Ca2AlTaO6 (P4/mmm) by PBEsol -> theoretical band-gap energy 1.67 eV
GdYTe2 (P-6m2), -1.2% biaxial strain in the (11-20) plane by PBEsol -> (11-20) out-of-plane strain 1.127 %
InScAl2O6 (P21/c) by r²SCAN+D3(BJ) -> theoretical band-gap energy 3.29 eV
K2ZnC2O6 (R-3m) by HSE06 -> theoretical band-gap energy 4.90 eV
InVTe4 (P-6m2), no spin by PBE+D3(BJ) -> unit cell dimension a 3.751 Å, cell parameter along the c axis 12.93 Å, mass density 7.123 g/cc, nearest-neighbor distance averaged over all atoms 2.834 Å
Ca6PSbCl6 (P4/mmm), on the lattice of Ca6PAsCl6 by PET-OMAD-S (machine-learned potential) (remark: without LO-TO splitting) -> maximum zone-center phonon frequency (no LO-TO splitting) 335 cm-1
HfZrNb2O8 (I-4) by PBEsol (remark: doubtful) -> average DOS within approximately ±0.4 eV of the Fermi level 0.615 states/eV per atom
Ge2Ga2S5 (P-3m1) by MS2 -> average DOS within approximately ±0.2 eV of the Fermi level 0.079 states/eV per atom
W3AlC2 (P63/mmc), +0.75% biaxial strain in the (0001) plane by MACE-MPA-0 (machine-learned potential) -> average volume per atom 12.3 A^3/atom
TiNbGe2Si2 (C2) by PBEsol -> average DOS within approximately ±0.2 eV of the Fermi level 0.274 states/eV per atom
ZrBr (R-3m) by vdW-DF-cx -> average volume per atom 24.3 A^3/atom; vs experimental value: volume = 24.86 Å³/atom (diffraction)
Sr3CoO4F (I4/mcm) by PBE+U -> E_form -2.82 eV atom⁻¹